First-principles data

Q: What does revPBE+D3(BJ) give for the Hg2CdTe3(010) surface in Imm2 (slab thickness = 20.8 Å)?
A: The ionization potential (IP) is 4.88 eV.

Task: estimate the PBE result for the (11-20) surface of Zn2SSe in R3m (3.9 Å film).
Answer: ionization potential (IP) 5.89 eV

Task: estimate the PBE result for the (11-20) surface of InGaAsSb in R3m (6.6 Å film).
Answer: ionization potential (IP) 4.78 eV

Q: What does HSE06@PBE give for the B1 potassium fluoride(110) surface (slab thickness = 5.6 Å)?
A: The ionization potential (IP) is 7.26 eV.
Measurements on KF (Fm-3m) find an ionisation energy of 10.44 eV (photoelectric threshold).

Task: estimate the WC result for the SnSiGe2(11-20) surface in R3m (H-capped slab of thickness 6.2 Å).
Answer: ionization potential (IP) 4.65 eV

Q: What does PBE give for the HgK4P2(11-20) surface in R-3m (slab thickness = 11.2 Å)?
A: The ionization potential (IP) is 2.67 eV.

Q: What does LDA give for the (100) surface of HfTiO4 in P-421m (4.7 Å film)?
A: The ionization potential (IP) is 8.11 eV.

Task: estimate the LDA result for the B1 calcia(001) surface (slab thickness = 19.4 Å).
Answer: ionization potential (IP) 4.39 eV

Task: estimate the r2SCAN result for the NbTaO5(010) surface in Cm (slab thickness = 7.7 Å).
Answer: ionization potential (IP) 6.80 eV

Q: What does r2SCAN give for the aluminium nitride(110) surface in F-43m (slab thickness = 6.2 Å)?
A: The ionization potential (IP) is 5.91 eV.
Measurements on AlN (P63mc) find an ionisation energy of 9.5 eV (air-exposed epitaxial film, unchanged after sputter and anneal, synchrotron ARUPS).

Task: estimate the PBE0@PBE result for the zinc-blende gallium(III) antimonide(110) surface (slab thickness = 12.8 Å).
Answer: ionization potential (IP) 5.07 eV
When the (110) surface of GaSb (F-43m) is measured, the ionisation energy is 4.76 eV (single crystal, (110) face, photoelectric threshold).

Task: estimate the LDA result for the zinc-blende gallium mononitride(110) surface in F-43m (slab thickness = 9.7 Å).
Answer: ionization potential (IP) 6.08 eV
When GaN (P63mc) is measured, the ionisation energy is 7.5 eV (p-type; sum of electron affinity and band gap).

Task: estimate the LDA result for the CaSr2F6(11-20) surface in P-3m1 (slab thickness = 5.9 Å).
Answer: ionization potential (IP) 6.62 eV

Task: estimate the PBE result for an ultrathin sheet of β-triniobium octabromide (2L).
Answer: ionization potential (IP) 4.57 eV

Task: estimate the PBE result for an ultrathin sheet of boron monoarsenide in Fmm2 (3L).
Answer: ionization potential (IP) 4.70 eV

Task: estimate the PBE+D3 result for an ultrathin sheet of t-barium tin tetrafluoride (number of layers: 1).
Answer: ionization potential (IP) 5.59 eV

Q: What does PBE give for the tetragonal tungstic oxide(100) surface in P4/ncc (slab thickness = 5.3 Å)?
A: The ionization potential (IP) is 8.21 eV.

Task: estimate the HSE06@PBE result for an ultrathin sheet of GaInSe2 in P-3m1 (number of layers: 1) (remark: doubtful).
Answer: ionization potential (IP) 6.49 eV

Task: estimate the HSE06@PBE result for the (001) surface of Na2S in Pnma (4.2 Å film).
Answer: ionization potential (IP) 3.76 eV

Q: What does HSE06@PBE give for a sheet of Sb2Se3 in Pnma (1 layer)?
A: The ionization potential (IP) is 5.48 eV.
Experiment gives Sb2Se3 (orthorhombic, Pbnm setting, Pnma) an ionisation energy of 5.13 eV ((100) face, XPS valence band edge and secondary electron cut-off).

Q: What does PBEsol give for the disodium acetylide(110) surface in I4_1/acd (slab thickness = 4.7 Å)?
A: The ionization potential (IP) is 4.65 eV.

Q: What does vdW-DF2 give for the ilmenite-type lithium metaniobate(10-11) surface (slab thickness = 17.3 Å)?
A: The ionization potential (IP) is 7.67 eV.

Task: estimate the PBE+D3 result for the AlGaO3(0001) surface in R-3 (slab thickness = 8.9 Å).
Answer: ionization potential (IP) 6.62 eV

Task: estimate the r2SCAN result for a sheet of SnBiSbTe4 in R3m (2 layers) (remark: doubtful).
Answer: ionization potential (IP) 4.93 eV

Task: estimate the MS2 result for a sheet of 2H-WSSe in P63mc (1 layer) (remark: doubtful).
Answer: ionization potential (IP) 5.18 eV

Q: What does RPBE give for the zinc monoxide(110) surface in F-43m (slab thickness = 8.2 Å)?
A: The ionization potential (IP) is 5.78 eV.
Experiment gives ZnO (P63mc) an ionisation energy of 7.3 eV (n-type, depends on adsorbed gases).

Q: What does PBEsol give for an ultrathin sheet of gallium monoselenide?
A: The ionization potential (IP) is 5.88 eV.

Q: What does PBE give for the ZnCd2S3(11-20) surface in P3m1 (slab thickness = 6.1 Å)?
A: The ionization potential (IP) is 5.95 eV.

Q: What does PBEsol give for the zinc-blende indium monobismuthide(110) surface (slab thickness = 9.5 Å)?
A: The ionization potential (IP) is 4.15 eV.

Task: estimate the HSE06@PBE result for the (110) surface of stishovite (SiO2) in P42/mnm (8.9 Å film).
Answer: ionization potential (IP) 9.10 eV
In the lab, SiO2 (amorphous) shows an ionisation energy of 9.4 eV.

Q: What does PBEsol give for the GeSnO4(010) surface in Cmmm (slab thickness = 6.6 Å)?
A: The ionization potential (IP) is 7.90 eV.

Q: What does r2SCAN give for a (100) thin film of potassium aluminium tetrafluoride (~7 Å thick, indexed on the ordered crystal's axes, outermost F replaced by Br)?
A: The ionization potential (IP) is 7.21 eV.